First-principles data

compound & space group & system & measured & functional & remark & result \\
\hline
rhombohedral CdAl$_{4}$P$_{4}$Te & R3m & +2% uniaxial strain along [11-20] & - & HISS & - & calculated E$_{g}$ 0.97 eV \\
rhombohedral LuGaB$_{2}$O$_{6}$ & R-3 & - & - & mBJ & - & m$_{h}$* (harmonic average over directions) 2.148 m_e \\
monoclinic KSnFI$_{2}$ & P2$_{1}$/m & - & - & r2SCAN+rVV10 & - & volume per atom 31.4 Å³ per atom \\
orthorhombic ordered Ga$_{0.25}$Sc$_{0.5}$Al$_{0.25}$N & Pmmm & - & - & SevenNet-0 (machine-learned potential) & - & polycrystalline shear modulus in the Voigt-Reuss-Hill approximation 138.9 GPa; Hill Young's modulus E$_{H}$ 345.9 GPa; ν$_{VRH}$ 0.245; isotropic aggregate V$_{P}$ 9.227 km s⁻¹; transverse sound velocity v$_{t}$ of the polycrystalline aggregate 5.364 km s⁻¹; elastic-constant Debye temperature T$_{D}$ 811.0 K \\
chalcopyrite magnesium silicon phosphide & I-42d & - & - & PBEsol & - & c$_{44}$ 50.01 GPa; ν$_{VRH}$ 0.315; isotropic aggregate V$_{P}$ 7.184 km s⁻¹; transverse sound velocity v$_{t}$ of the polycrystalline aggregate 3.736 km s⁻¹; elastic-constant Debye temperature T$_{D}$ 453.2 K \\
powellite (calcium molybdate) & - & -1% uniaxial strain along [001] & unstrained CaMoO4 (I41/a): highest zone-centre phonon 877 cm⁻¹ (Raman spectroscopy) & r2SCAN & without LO-TO splitting & highest optical phonon frequency at Γ 895 cm^-1 \\
orthorhombic LiNbS$_{3}$ & Amm2 & - & - & HSE06 & - & calculated smallest valence-to-conduction band gap at the same k-point 1.632 eV \\
trigonal MgLaPt$_{2}$Al$_{2}$ & P-3m1 & - & - & PBEsol & - & resistivity ρ at 300 K 32.7 μΩ·cm \\